formula; space group; case; theory; remark; result; experimental value
GeSi3O8; C2/m; -; DFT (r2SCAN); -; εs 11.3; -
InAlAsSb; P3m1; using the InAlPSb cell parameters; PBE+D3(BJ); -; "VRH shear modulus G 26.14 GPa; Hill-averaged Young's modulus 69.47 GPa; single-crystal elastic constant C11 106.4 GPa; single-crystal elastic constant C12 53.27 GPa; single-crystal elastic constant C13 39.86 GPa"; -
La2RuAlO6; Fm-3m; -; SCAN; -; "density of states within about 0.2 eV of the Fermi energy 0.298 states/eV per atom; spin polarization ratio near the Fermi energy -98.33 %; largest on-site spin moment 0.727 Bohr magnetons"; -
PtP2; C2/c; -; PET-OMat-S (machine-learned potential); -; E_form -0.59 eV per atom; -
simple cubic elemental bismuth; -; -; DFT (PBEsol); -; density of states within about 0.2 eV of the Fermi energy 0.550 states/eV per atom; -
GaAlTe3; Imma; -; DFT (PBEsol); -; atomic volume 27.5 Å^3/atom; -
ScNiSb; F-43m; on the lattice of LuNiSb; hybrid DFT (HSE06); -; largest on-site spin moment 0.000 Bohr magnetons; -
Au3Bi3In2Sn; P3m1; +1% (0001) biaxial strain; PET-OMAD-S (machine-learned potential); -; atomic volume 26.3 Å^3/atom; -
ordered Sn0.125Ge0.25Si0.625; P3m1; pressure: 4 GPa; DFT (r2SCAN); -; volumetric strain -4.468 %; -
La2Co3; Cmce; +3% [100] uniaxial strain; MACE-MPA-0 (machine-learned potential); -; atomic volume 19.3 Å^3/atom; unstrained La2Co3 (Cmce): volume = 19.59 Å³/atom (diffraction)
PtFeF4; I4/mcm; -; PBE+U; -; "a 5.348 Å; cell parameter along the c axis 10.55 Å"; -
Hf2TaSe6; P-3m1; shear strain of +6.75% between the [11-20] and [1-100] directions; rev-vdW-DF2; -; "density of states within about 0.2 eV of the Fermi energy 0.301 states/eV per atom; strain energy per atom 16.05 meV atom⁻¹; τ_shear 3.204 GPa"; -
disodium molybdate; Fd-3m; -0.75% (111) biaxial strain; DFT (PBE); -; εs 6.5; unstrained Na2MoO4 (α, Fd-3m): static permittivity = 4.1 (ceramic, at 13.394 GHz, sintered at 660 °C)
cubic strontium hafnium oxide; -; -; GW (G₀W₀@PBE); -; calculated minimum vertical band gap 5.755 eV; SrHfO3 (Pnma): band gap = 6.1 eV (film, spectroscopic ellipsometry)
Mn4HgPb; P-6m2; -; DFT (PBEsol); -; atomic volume 16.3 Å^3/atom; -
rock-salt InN; Fm-3m; +0.75% biaxial strain in the (001) plane; DFT (PBEsol); without LO-TO splitting; ω_max(Γ) 304 cm-1; InN (F-43m): highest zone-centre phonon = 457 cm⁻¹ (film, Raman scattering)